Computed values

Compound  Space group  Method  Average volume per atom [A^3/atom]  measured
marcasite-type OsP2  -  optB88-vdW  15.1  volume 14.45 Å³/atom (120 K, diffraction)
B2 CoAl  -  PET-OMat (a learned potential that was trained on PBE), at its own relaxed structure and not DFT's  11.6  -
CsInTe2  C2/c  HSE  44.7  volume 42.56 Å³/atom (293 K, diffraction)
Mo2C  Pbcn  r²SCAN  12.4  -
pyrite-type CoSe2  -  RPBE  17.2  volume 16.76 Å³/atom (diffraction)
Ti4O7  P-1  optB86b-vdW  10.5  volume 10.59 Å³/atom (diffraction)
LiCu3TiS4  P-43m  AM05  17.9  -
calcite-type GaBO3  -  HSE  8.6  volume 8.53 Å³/atom (100 K, diffraction)